Li2UO4 [Pnma]
functional: r²SCAN
formation energy from the elements: -2.92 eV per atom
experimental value: formation enthalpy = -1970 kJ/mol (298.15 K, solution calorimetry)

CsCoRhCl6 [C2]
functional: r2SCAN+U+rVV10
formation energy from the elements: -1.24 eV per atom

Cu3Co9O16 [C222]
functional: r2SCAN+U
formation energy from the elements: -1.15 eV per atom

UBiSb [P4/nmm]
functional: r2SCAN+rVV10
formation energy from the elements: -0.41 eV per atom

ZrFe4Al8 [I4/mmm]
functional: r²SCAN
formation energy from the elements: -0.38 eV per atom

Cs5TaS4Br2 [Amm2]
functional: r2SCAN+rVV10
formation energy from the elements: -1.64 eV per atom

La2RuAu3Al4 [P-4m2]
functional: r²SCAN
formation energy from the elements: -0.76 eV per atom

TlLuMnSe3 [Cmcm]
functional: r2SCAN+rVV10
formation energy from the elements: -1.31 eV per atom

Cs6Au2ICl2 [C2/m]
functional: r2SCAN+rVV10
formation energy from the elements: -1.22 eV per atom

TiRuOsSi [F-43m]
functional: r²SCAN
formation energy from the elements: -0.84 eV per atom

RaRhF6 [R-3m]
functional: r²SCAN
formation energy from the elements: -2.74 eV per atom

HfInBi2 [R-3m]
functional: r2SCAN+rVV10
formation energy from the elements: -0.04 eV per atom